Crystal	Symmetry	System	Theory	Remark	Result	observed
O3 Ra1 Ti1	Pm-3m, No. 221	-	DFT-LDA	-	bulk elastic modulus 190 GPa	-
As1 Sb1 Sr1	P3m1, No. 156	on the lattice of BaSbAs	optB88-vdW	doubtful	avg. Fermi velocity vF 5.695 10⁵ m/s	-
silver aluminum diselenide (AgAlSe2)	P-4m2, No. 115	+2.4% biaxial strain in the (001) plane	DFT-LDA	-	theoretical minimum vertical band gap 0.664 eV	unstrained AgAlSe2 (I-42d): band gap 2.7 eV (powder, diffuse reflectance)
Ir1 Mo2 Rh1	Pmmm, No. 47	-	r²SCAN	-	E_form -0.26 eV atom⁻¹	-